First-principles data

| Formula | Space group | Method | Volume [Å³ per atom] | expt. |
|---|---|---|---|---|
| SrIr4Al2Si2 | I4/mmm | r²SCAN | 15.8 | - |
| Au2CuAl | Fm-3m | r²SCAN | 15.1 | - |
| Li3PO4 (lithium orthophosphate) | P-43m | r²SCAN | 9.5 | Li3PO4 (Pnma): volume = 9.83 Å³/atom (diffraction) |
| As6GeSi9V8 | P4mm | r²SCAN | 14.2 | - |
| CaNiSn | Pnma | r²SCAN | 20.8 | - |
| Al8Ba2S13 | Pm | r²SCAN | 23.3 | - |
| Ni6PtSn | Fm-3m | r²SCAN | 12.2 | - |
| BaBiCsO6Te | P4/nmm | r²SCAN | 16.2 | - |
| Ni3Sb4U3 | I-43d | PBEsol | 19.8 | - |
| ZrTiN2 | R-3m | r²SCAN | 10.8 | - |
| NaLiLa7Co4Zn4B4 | I4mm | r2SCAN+rVV10 | 20.8 | - |
| BiVO4 | P3221 | PBEsol | 17.4 | BiVO4 (Pbcn): volume = 13.46 Å³/atom (diffraction) |
| In15O48SiSrY15 | P1 | HSE06 | 12.8 | - |
| F6LuTl | R-3 | r²SCAN | 17.1 | - |
| KN7P4 | Pnma | r²SCAN | 11.8 | - |
| Be2CoNi | Fm-3m | r²SCAN | 8.5 | - |
| Cs2Si4Zn | Fddd | r²SCAN | 35.2 | - |
| Hf2S3 | C2/m | r²SCAN | 19.8 | - |
| Al4BaCaO16Si4 | P-1 | r²SCAN | 13.7 | - |
| Gd15MoO24 | R-3 | HSE06 | 15.5 | - |
| Cs2HfO3 | Cmcm | r2SCAN+rVV10 | 21.0 | - |
| Al2GeSe8Zn3 | P-4 | r2SCAN+rVV10 | 23.5 | - |
| beta-YDS | - | r2SCAN+rVV10 | 12.9 | volume = 12.92 Å³/atom (280 K, diffraction) |
| AgCu2Lu3S6 | P31m | PBEsol | 19.6 | - |
| IrSnV6 | Pm-3 | r²SCAN | 14.2 | - |
| RbReO4 (rubidium perrhenate) | Pbcn | r2SCAN+rVV10 | 19.1 | - |
| MgNbO3 | P-1 | r2SCANh | 11.0 | - |
| AlAsO6Si | P42nm | r²SCAN | 8.5 | - |
| RhPd4Ga2Al4 | P-3m1 | r²SCAN | 14.9 | - |
| Sr2MnMoO6 | P21/c | r2SCAN+U | 12.8 | volume = 12.81 Å³/atom (diffraction) |
| ordered Sc1.5In0.5N | P63/mmc | r2SCAN+rVV10 | 15.0 | - |
| Ba3O9RaSr | I4mm | r²SCAN | 17.1 | - |